Compound	Symmetry	Case	experiment	Method	Remark	Result
Cd₂SnSiP₄	I4̄	(100) face, 8.6 Å slab	-	HISS	-	theoretical E_gap 1.66 eV
Cs₂AuMnBr₆	I4/mmm	-	-	r2SCAN+rVV10	-	maximum atom-resolved spin moment 4.011 Bohr magnetons
elpasolite Rb₂NaCrF₆	-	(110) face, 11.9 Å slab	-	DFT-LDA	-	ionization energy 4.56 eV
fluorite-type cobalt disilicide	-	-	-	vdW-DF3-opt2	-	electronic density of states near the Fermi level (within about 0.4 eV) 0.378 states/eV per atom
orthorhombic copper germanate	-	-	-	r2SCAN+rVV10	doubtful: it includes the strain energy of another functional's geometry	formation energy -1.40 eV per atom
ZnBi₂O₆	P3̄1m	(101̄0) face, 9.5 Å slab	-	DFT (PBEsol)	-	electron affinity (EA) 6.56 eV
Ti2MnFe	Fm-3m	neutral Ti vacancy, 32-atom cell, from the pure elements	-	DFT (r2SCAN)	doubtful	energy of formation 3.11 eV
Ga4AlP3As2	R3m	(11-20) surface, 3.9 Å film	-	DFT (PBEsol)	-	theoretical minimum direct band gap 1.913 eV
Cd2SnSiAs4	I-42m	neutral Si vacancy, 32-atom cell	-	r2SCAN+D3(BJ)-ATM	-	electronic density of states near the Fermi level (within about 0.4 eV) 0.339 states/eV per atom
SrCu₂As₂	P4/nmm	(100) face, 4.2 Å slab	bulk SrCu2As2 (I4/mmm): band gap 0 eV (a metal, no gap)	hybrid DFT (HSE06)	-	theoretical E_gap 0.00 eV
Sc₃GaAlN₅	R3m	-	-	GW (G0W0 from r2SCAN)	-	theoretical maximum bandgap in the neighbourhood of the Fermi energy 1.700 eV; theoretical energy gap between occupied and unoccupied states 1.700 eV
ZrTiSn	I4/mmm	(100) face, 5.9 Å slab	-	HISS	doubtful: it includes the strain energy of another functional's geometry	surface energy σ 1.94 J m-2
CoCr₂Te₄	C2/m	(001) face, 11.6 Å slab	-	DFT (r2SCAN)	-	surface energy σ 0.91 J m-2
Sr₂PbZr₃F₁₈	Immm	-	-	DFT (r2SCAN)	-	mixing energy relative to SrZrF₆ and PbZrF₆ in the Fm3̄m structure 0.173 meV atom⁻¹
Sc₂RuAgC	P4/mmm	Fe(Ru), sublattice concentration 1/6	-	GAM	-	electronic density of states near the Fermi level (within about 0.4 eV) 0.599 states/eV per atom; spin polarisation in the vicinity of the Fermi level -8.13 %; net spin magnetisation per cell 0.913 Bohr magnetons; maximum atom-resolved spin moment 1.951 Bohr magnetons
Ga2PSb	C2/m	(010) surface, 7.3 Å film	-	DFT (PBEsol)	-	surface energy σ 0.65 J m-2
BiIn₂SbTe₆	Pm	-	-	MACE-MPA-0 (machine-learned potential)	doubtful: it includes the strain energy of another functional's geometry	formation energy -0.25 eV per atom
YScInN₃	Pmmn	-	-	PET-OMat-S (machine-learned potential)	-	lowest zone-center optical phonon frequency (negative if imaginary) 81.32 cm^-1
ScHfIrCo	F4̄3m	Co(Sc)×, 32-atom supercell	-	DFT (r2SCAN)	-	electronic density of states near the Fermi level (within about 0.4 eV) 0.339 states/eV per atom; spin polarisation in the vicinity of the Fermi level 57.47 %; net spin magnetisation per cell 10.24 Bohr magnetons; maximum atom-resolved spin moment 2.216 Bohr magnetons
Ti2InN	R-3m	(11-20) surface, 4.6 Å film	-	r2SCAN+SOC	-	surface energy σ 1.80 J m-2
NbVO₅	Pmn2₁	-	-	PET-OMAD-S+D3(BJ) (machine-learned potential)	-	modulus of rigidity (Hill average) 29.50 GPa; aggregate Young's modulus Y (VRH) 82.39 GPa; highest zone-center phonon frequency of the computed cell 988.5 cm^-1; polycrystalline Poisson's ratio ν (Hill average) 0.397; longitudinal sound velocity vl (polycrystalline) 6.444 km s⁻¹; speed of sound (shear waves, polycrystal) 2.667 km s⁻¹
Cs₃RbAu₂P₂	Pm	-	-	DFT (r2SCAN)	-	theoretical E_gap 0.95 eV
RuCo₅Cu₂	P6̄m2	Mn(Co) (site 2 of 3), 20% Mn-doped	-	DFT (r2SCAN)	-	electronic density of states near the Fermi level (within about 0.4 eV) 0.786 states/eV per atom; spin polarisation in the vicinity of the Fermi level -38.70 %; net spin magnetisation per cell 11.14 Bohr magnetons; maximum atom-resolved spin moment 3.241 Bohr magnetons
Ge₂STe	P2₁/m	(100) face, 5.8 Å slab	-	hybrid DFT (HSE06)	doubtful: the cell's symmetry or starting geometry may have kept it from a lower structure	surface energy σ 0.07 J m-2